DFT results

The (001) surface of zabuyelite (Li2CO3) in C2/c (11.5 Å film) was studied in DFT-r2SCAN (remark: doubtful: it includes the strain energy of another functional's geometry), where its surface energy equals 0.3 J/m².
A sheet of BiSb3Se2Te4 in Pm (1 layer) was studied in HSE06@PBE (remark: doubtful), where its ionization energy equals 5.1 eV.
A (100) slab of polar orthorhombic HfO2 in Pca21, No. 29 (t_film = 10.5 Å) was studied in DFT-PBE, where its mean distance to the nearest neighbour equals 2.019 Å, its distance between the film's outermost nuclei equals 10.28 Å and its shortest distance between two atoms equals 1.973 Å.
tetragonal Ga8P5N3 in I-4m2, No. 119 was studied in DFT-PBE, where its density equals 4.559 g/cm³, its mean distance to the nearest neighbour equals 2.139 Å, its lattice constant a equals 7.309 Å, its lattice constant c equals 10.29 Å, its mean distance from N to its 4 nearest neighbours equals 2.091 Å and its mean distance from P to its 4 nearest neighbours equals 2.331 Å.
Within DFT-PBE, the (110) surface of half-Heusler TaFeSb in F-43m (18.9 Å film) (remark: doubtful) is found to have a surface energy of 2.0 J/m².
The (110) surface of CoRh in P4/mmm (5.6 Å film) was studied in DFT-PBE, where its work function equals 4.8 eV.
Within PET-OMAD-S (machine-learned potential), the Li_Na defect in orthorhombic NaOH in Pbcm, No. 57 (1 out of 8) is found to have a substitution energy of -0.4 eV.
Within DFT-r2SCAN, monoclinic ordered Mg0.5Zn0.5VF5 in C2, No. 5 (remark: doubtful) is found to have a hole mass (harmonic mean over directions) of 6.987 m_e.
PbFCl-type BaFCl was studied in DFT-PBE, where its elastic constant C44 equals 18.11 GPa, its Poisson's ratio (Hill average) equals 0.308, its longitudinal speed of sound in a polycrystal equals 3.829 km/s, its transverse speed of sound in a polycrystal equals 2.018 km/s and its elastic Debye temperature equals 232.9 K. Experiment gives BaFCl (P4/nmm) a C44 of 20.4 GPa (sound velocities).
Within DFT-PBEsol, a neutral P vacancy in MoNiP2 in P-3m1 (under +0.8% of biaxial strain in the (0001) plane (on the ordered crystal's own axes), 36-atom cell, from the pure elements) is found to have a formation energy of 1.9 eV.
A (010) slab of orthorhombic WNb in Cmmm, No. 65 (t_film = 18.2 Å) was studied in DFT (LDA), where its work function equals 4.9 eV.
Within DFT-r2SCAN, a 2D form of Sn3H (F-terminated in place of the outermost H) (remark: doubtful: the k-points may have missed a band edge, or a crossing of bands) is found to have an electron affinity of 7.0 eV.
Sr substituting for Rb in CsRbNiF6 in F-43m (1 in 4) was studied in DFT-PBEsol, where its lattice constant a equals 8.534 Å, its mean distance from the doped site to its 12 nearest neighbours equals 2.779 Å and its change in volume per atom equals -4.447 %.
Within GFN1-xTB (tight binding), Sb substituting for Si (site 3 of 4) in GeSi4 in R-3m (1 in 32) is found to have a computed gap between filled and empty levels of 0.000 eV.
The Sb_Bi defect in tetragonal Li2MgBi in P4/mmm, No. 123 (1 out of 8) was studied in r2SCAN+rVV10 (remark: doubtful), where its density of states within about 0.4 eV of the Fermi level equals 0.213 states/eV per atom.
Within DFT-PBE, rhombohedral ordered CoSi0.25Ge0.75 in R3, No. 146 is found to have a formation energy of -0.3 eV per atom.